crystal  symmetry  functional  volume [Å³/atom]  measured
In6Zn3Sr2  P-62m  DFT-r2SCAN  25.3  -
Ag5Mg12Sr2  R-3m  DFT-r2SCAN  23.0  -
PdSbF6  Fm-3m  DFT-r2SCAN  18.5  -
GaZnMg2  Amm2  DFT-r2SCAN  18.4  -
SrBaSi4  C2221  DFT-r2SCAN  24.4  -
Al3Rh2Fe  P4/mmm  DFT-r2SCAN  13.0  -
K2CuH2F8  P21/c  DFT-r2SCAN  13.3  -
CsAgTcF6  P-31c  DFT-r2SCAN  21.4  -
HfAuZn  P63/mmc  DFT-r2SCAN  17.2  -
Sn2Zn2NaK3  Pm  DFT-r2SCAN  33.3  -
Co3TiSc2  Cmmm  DFT-r2SCAN  14.7  -
LuYO3  Pnma  DFT-r2SCAN  13.5  -
Mn2ZnBa6Cl6F12  P-3  r²SCAN+U  19.1  -
ZnCuPt2Sc4  R-3m  DFT-r2SCAN  17.6  -
YMnInTe3  Cmcm  r²SCAN+rVV10  31.4  -
Pt2SrBa  Amm2  DFT-r2SCAN  28.0  -
PtRh4Sr2B4  Fmmm  DFT-r2SCAN  14.4  -
TcRb2I6  Fm-3m  r²SCAN+rVV10  39.6  -
VBrCl  P3m1  r²SCAN+U+rVV10  23.5  -
PdRuYLa  F-43m  DFT-r2SCAN  21.9  -
NpP2O7  Pa-3  DFT-r2SCAN  17.1  -
LuPbF5  C2/c  DFT-r2SCAN  13.6  -
Na3EuBr6  R3  r²SCAN+rVV10  30.6  -
Sc10Ge3Bi3  P-62m  DFT-r2SCAN  22.2  -
Mo3Y2Si4  P21/c  DFT-r2SCAN  16.8  -
Al3InSc6  P21/m  DFT-r2SCAN  21.0  -
RhLa3Se2  I4/mmm  r²SCAN+rVV10  27.8  -
Gd4Si2O7Se3  I41/amd  DFT-r2SCAN  15.7  -
In2ZnSr  Cmcm  DFT-r2SCAN  26.0  -
Pd2MgTe  P4/mmm  DFT-r2SCAN  17.6  -
alpha-cobalt(II) dicyanamide  -  DFT-r2SCAN  14.3  volume 14.16 Å³/atom (123 K, diffraction)
SrCa4Te5  I4/mmm  r²SCAN+rVV10  33.0  -